Simulation summary

Within HSE, tetragonal Hf₂IrAl₈ (No. 123) is found to have a volume of 16.9 Å3/atom. Within GGA-PBEsol, monoclinic ScSeS(100) (No. 4) (14.7 Å slab) (remark: doubtful: differences from other cells or methods may come from unequal k-meshes, smearings or other settings) is found to have a specific surface energy of 0.65 J/m^2. Within r²SCAN, an In-for-Cu substitution (site 2 of 2) in enargite-type Cu₃SbS₄ (sublattice concentration 1/12) is found to have a substitution energy of -0.31 eV. cubic NiAl₇ (No. 225) was studied in BEEF-vdW (remark: doubtful), where its N(E) within ~0.4 eV of EF equals 0.465 states/eV per atom. A 2D form of TaMoS₂Te₂ was studied in TM, where its N(E) within ~0.4 eV of EF equals 0.624 states/eV per atom. Within TM, the (010) surface of IrSbP (P21/c) (9.3 Å film) is found to have a calculated VBM–CBM gap of 0.00 eV. The (110) surface of Sc2Cu2Sn (Cmmm) (11.8 Å film) was studied in r2SCAN+SOC, where its N(E) within ~0.2 eV of EF equals 0.707 states/eV per atom. tetragonal Mg₂RhAu (No. 123) was studied in r2SCAN+D3(BJ)-ATM, where its ΔHf equals -0.60 eV/atom. Within M08-HX, orthorhombic Ag₂CdSiS₄ (No. 31) is found to have a calculated largest eigenvalue gap in the neighborhood of the Fermi level of 4.560 eV and a calculated ε(lowest unoccupied) − ε(highest occupied) of 4.560 eV. When it is measured, the band gap is 2.56 eV (powder, diffuse reflectance). orthorhombic ZrMo₂B₄(100) (No. 71) (7.8 Å slab) was studied in r²SCAN, where its specific surface energy equals 3.12 J/m^2. Within HSE, a K-for-La substitution in orthorhombic lanthanum cuprate (No. 64) (sublattice concentration 1/8) is found to have a substitution energy of 6.01 eV. The (101) surface of Ti4MoN4 (I4/m) (10.7 Å film) was studied in HISS (remark: doubtful: it includes the strain energy of another functional's geometry), where its specific surface energy equals 2.83 J/m^2.